Simulation summary

Formula	Symmetry	System	Functional	Remark	Result	measured
HgCdS2	F-43m	-	AM05	-	energy difference ΔE with respect to the R3m ordered configuration 0.672 meV atom⁻¹	-
LiFeAs2O7	C2	-	PBE+U	-	V/N 12 Å³/atom	-
B2 AuMg	-	-	CHGNet 0.3.0 (machine-learned potential)	-	V/N 18 Å³/atom	volume = 17.31 Å³/atom (diffraction)
MoSSe	-	freestanding sheet, under an in-plane biaxial strain of -1%	PBEsol	-	calculated E_g 1.7 eV	-
Si3CGe2	P3m1	under biaxial strain of -1.5% in the (10-10) plane, other dimensions fixed	PBEsol	doubtful	strain energy per atom 6.252 meV atom⁻¹	-
Sr2VTaO6	I4/m	-	PBE+U	-	unit-cell parameter a 5.613 angstrom; cell parameter along the c axis 8.189 angstrom	a = 5.604 Å (synchrotron X-ray powder diffraction)
Al3GaZn2O8	Cm	-0.75% (001) biaxial strain	PBE	-	V/N 10 Å³/atom	-
beta-quartz GeO2	-	-	PBEsol	-	calculated E_g 3.2 eV	GeO2 (rutile, P42/mnm): band gap = 4.6 eV
hexagonal close-packed Rh	-	under 3 GPa	r2SCAN	-	change in cell volume -1.039 %	-
Pb4C3Ge	Amm2	-	MACE-MPA-0 (machine-learned potential)	-	V/N 22 Å³/atom	-
Mg2Zn3O5	Cm	-	rigid-ion Morse (force field)	without LO-TO splitting	highest-frequency Γ mode without LO–TO splitting 656 cm⁻¹	-
FeGeSi	Fmmm	-	PBEsol	-	average DOS within approximately ±0.4 eV of the Fermi level 0.465 states/eV per atom; largest atomic spin magnetic moment 1.106 Bohr magnetons	-